{"compound": "LiI", "space_group": "No. 164", "system": "+0.5% uniaxial strain along [1-100]", "method": "HSE06+D3", "lattice parameter a [Å]": 4.623, "lattice constant c [Å]": 7.061, "ρ_calc [g/cm^3]": 3.416, "⟨dNN⟩ [Å]": 2.736, "shortest I–neighbor distance in the first coordination shell [Å]": 2.736, "longest I–neighbour distance in the first coordination sphere [Å]": 2.816, "experiment": "unstrained LiI (Fm-3m): density 4.1 g/cm³"}
{"compound": "AgCNS", "space_group": "No. 58", "system": "-0.75% biaxial strain in the (001) plane", "method": "r2SCAN meta-GGA", "lowest zone-center optical phonon frequency (negative if imaginary) [cm^-1]": 12.60}
{"compound": "Ta₂S₅", "space_group": "No. 15", "method": "DFT (PBEsol)", "lowest zone-center optical phonon frequency (negative if imaginary) [cm^-1]": 43.28}
{"compound": "BaMn2Bi2", "space_group": "I4/mmm", "method": "r2SCAN meta-GGA", "volume per atom [Å^3/atom]": 30.0}
{"compound": "ScInPbI6", "space_group": "P312", "method": "DFT-LDA", "volume per atom [Å^3/atom]": 39.2}
{"compound": "TiMoCN", "space_group": "No. 119", "method": "r2SCAN meta-GGA", "volume per atom [Å^3/atom]": 10.0}
{"compound": "WAg₂Cu", "space_group": "No. 47", "method": "HSE06 hybrid DFT", "enthalpy of formation [eV/atom]": 0.70}
{"compound": "Nb₂MnRu", "space_group": "No. 225", "method": "DFT-LDA", "enthalpy of formation [eV/atom]": -0.13}
{"compound": "GaAl6BN8", "space_group": "P-4m2", "method": "r2SCAN meta-GGA", "electron effective mass [m₀]": 0.42}
{"compound": "TaRuFeZn", "space_group": "No. 216", "method": "r2SCAN meta-GGA", "density of states within about 0.2 eV of the Fermi energy [states/eV per atom]": 0.814, "Fermi velocity averaged over the Fermi surface [10⁵ m/s]": 2.179, "spin polarization near EF [%]": -84.48, "maximum local spin moment [μB]": 1.567}
{"compound": "wurtz-stannite Cu₂CdSiS₄", "system": "at 5 GPa", "method": "r2SCAN meta-GGA", "volume per atom [Å^3/atom]": 18.1, "experiment": "Cu2CdSiS4 (Pmn21) at ambient pressure: volume 19.24 Å³/atom (diffraction)"}
{"compound": "LiVI₃", "space_group": "No. 194", "method": "r2SCAN meta-GGA", "remark": "not the ground state; doubtful", "electron effective mass [m₀]": 0.55}